| crystal | space group | system | method | result | measured |
|---|---|---|---|---|---|
| W₂NbC₃ | P3̄m1, trigonal | - | GGA-PBE | density 12.83 g/cm³; mean distance to the nearest neighbour 2.187 Å; lattice constant a 3.112 Å; lattice constant c 7.668 Å; mean distance from the W site to its 6 nearest neighbours 2.193 Å | - |
| ordered Ge₀.₆Si₀.₄ | R3̄m, rhombohedral | -2.4% (0001) biaxial strain | GGA-PBEsol | volume 20.8 Å³ per atom | - |
| NdLaBr₄ | - | free-standing 2D crystal, +1.5% equibiaxial in-plane strain | GGA-PBEsol | density of states within about 0.2 eV of the Fermi level 0.991 states/eV per atom; spin polarisation near the Fermi level 76.31 %; largest spin moment on one atom 3.435 μB; energy relative to the unstrained cell 3.862 meV/atom; mean in-plane stress, positive in tension 0.988 N/m | - |
| α-lithium gallate | R3̄m, rhombohedral | - | GGA-PBEsol | volume 8.9 Å³ per atom | LiGaO2 (Pna21): volume 10.75 Å³/atom (diffraction) |
| TiSi₂C₂Sn | Imm2, orthorhombic | - | GGA-PBEsol | energy of formation 0.21 eV per atom | - |
| WAsBr | - | free-standing 2D crystal, +0.5% equibiaxial in-plane strain | BLYP | energy relative to the unstrained cell 0.434 meV/atom; mean in-plane stress, positive in tension 0.457 N/m | - |
| B1-molybdenum mononitride | Fm3̄m, cubic | - | revPBE | density of states within about 0.2 eV of the Fermi level 0.813 states/eV per atom | - |
| K₃ScI₆ | Fm3̄m, cubic | - | GGA-PBE | energy of formation -1.43 eV per atom | - |
| L10 NiZn | P4/mmm | +2% biaxial strain in the (001) plane | GGA-PBE | volume 12.2 Å³ per atom | unstrained NiZn (P4/mmm): volume 12.19 Å³/atom (diffraction) |
| Cd₂CrGe₂ | Imm2, orthorhombic | - | GGA-PBE | net moment 0.72 μB per atom | - |
| SnGe₃Si₂N₈ | Pm, monoclinic | +1.5% shear, axes [001] and [010] | HSE06@PBE | calculated smallest direct gap 3.475 eV | - |
| tin monophosphide (SnP) | P3̄m1, trigonal | - | GGA-PBEsol | density of states within about 0.2 eV of the Fermi level 0.226 states/eV per atom; mean Fermi velocity 4.945 10⁵ m/s; energy relative to the I4mm structure 63.91 meV/atom | - |